Ni2In-type MnCoSi in P63/mmc / r²SCAN / density 6.77 g/cm³ / energy above competing phases 90 meV/atom / cohesive energy 4.58 eV/atom / states at Fermi level 0.41 per eV per atom
La3Mn4As3O4 in P4/mmm / r²SCAN+rVV10 / largest atomic moment 3.91 μB / magnetisation 0.00 T / lead of parallel spins over the best other order -381 meV per magnetic atom
monoclinic BaGaON in P2_1, no spin / r²SCAN / formation energy -1.52 eV per atom
tetragonal Zn2NiCo2Se5 in P-4m2 / r²SCAN / volume 21.5 Å³ per atom
O3-LiCrO2 / r²SCAN+U / volume 8.7 Å³ per atom [expt.: volume = 8.76 Å³/atom (diffraction)]
Ni2B in I4/mcm / r²SCAN / volume 8.5 Å³ per atom [expt.: volume = 8.82 Å³/atom (diffraction)]
tetragonal BaLaFe2O5 in P4/mmm / r²SCAN / density 6.44 g/cm³ / energy above competing phases 19 meV/atom / cohesive energy 5.82 eV/atom
rhombohedral LaBr in R-3m / r²SCAN / volume 37.7 Å³ per atom